rhombohedral KScS2 [R-3m, No. 166], P-for-S substitution, site fraction 1/14 / r2SCAN meta-GGA / unit cell dimension a 3.853 Å / unit-cell edge length c 21.66 Å / average distance from the impurity site to the 3 nearest atoms 2.648 Å / relative change in volume per atom 0.931 %
Sr2Ag4BiSb3 [P-4m2] / r2SCAN meta-GGA / unit cell dimension a 4.708 Å / unit-cell edge length c 12.07 Å
tetragonal Fe2CoPd [P4/mmm, No. 123] / DFT (PBEsol) / unit cell dimension a 2.714 Å / unit-cell edge length c 19.75 Å
monoclinic Sn5Ge11 [Pm, No. 6] / r2SCAN meta-GGA / unit cell dimension a 7.313 Å / unit-cell parameter b 4.213 Å / unit-cell edge length c 13.82 Å
cubic CoNi7 [Fm-3m, No. 225], Pt-for-Ni substitution (next to 12 Ni), site fraction 1/28 / r2SCAN meta-GGA / unit cell dimension a 7.008 Å / average distance from the impurity site to the 12 nearest atoms 2.524 Å / relative change in volume per atom 1.701 %
YMn2B2 [I4/mmm] / r2SCAN meta-GGA / unit cell dimension a 3.591 Å / unit-cell edge length c 9.955 Å
orthorhombic NaAlF4 (sodium tetrafluoroaluminate) [Cmcm, No. 63] / r2SCAN meta-GGA / unit cell dimension a 3.615 Å / unit-cell parameter b 14.88 Å / unit-cell edge length c 5.238 Å / crystallographic density D_x 2.970 g/cm^3 / average nearest-neighbor distance 1.877 Å / shortest nearest-neighbor distance 1.777 Å; vs observed: a = 3.612, b = 14.952, c = 5.269 Å (293 K, diffraction, on the paper's own axes)
stannite copper cadmium germanium selenide / HSE06 hybrid DFT / unit cell dimension a 5.795 Å / unit-cell edge length c 11.15 Å; vs observed: a = 5.749, c = 11.056 Å (stannite, 300 K)